Crystal	Symmetry	System	Functional	Volume [Å³ per atom]	experiment
tetragonal SrMgTiO4	I-4	-	r²SCANh	15.0	-
antifluorite Mg2Ge	Fm-3m	-	r2SCAN	21.5	-
monoclinic Li3Al2H8(BH4)	P21	-	r2SCAN	12.4	-
hexagonal LaPtSb	P63mc	-	HSE06	25.2	-
rhombohedral LiVI3	R3c	-	r2SCAN	30.1	-
cubic LiScSi	F-43m	-	r2SCAN	20.6	-
tetragonal Fe2F7	I4/mmm	-	r²SCAN+U	12.7	-
tetragonal CsSrMn2Sb4	P4mm	-	r2SCAN	31.9	-
Tl4PbTe3	I4/mcm	-	r2SCAN	33.4	volume = 31.96 Å³/atom (diffraction)
monoclinic KNbCl6	C2/c	-	r²SCAN+rVV10	25.9	-
tetragonal Be2AlF7	I4/mmm	-	r2SCAN	15.6	-
NaH2P3O6F6	C2/c	-	r²SCAN+rVV10	13.3	-
LaFeN2	P3121	-	r2SCAN	14.8	-
Cs2RuAsH6	P-3m1	-	r2SCAN	17.6	-
WReB	Ima2	-	r2SCAN	11.9	-
tetragonal MgAlCrO4	P-4m2	-	r²SCANh	9.8	-
tetragonal Mg5BeSb2N2	P4/mmm	-	r2SCAN	15.6	-
tetragonal PbWO4	I41/amd	-	r2SCAN	17.3	PbWO4 (I41/a): volume = 15.28 Å³/atom (diffraction)
monoclinic AgTcCl6	Pc	-	r²SCAN+rVV10	22.9	-
WCoB	Pnma	-	PBE	10.3	volume = 10.20 Å³/atom (diffraction)
cubic RhPS	P213	-	r2SCAN	15.2	-
hexagonal NbCrSi	P-62m	no spin	r2SCAN	13.9	-
rhombohedral Tl6PoO12	R-3	-	r2SCAN	14.0	-
Li5CuSbAs	Pmma	-	r2SCAN	17.1	-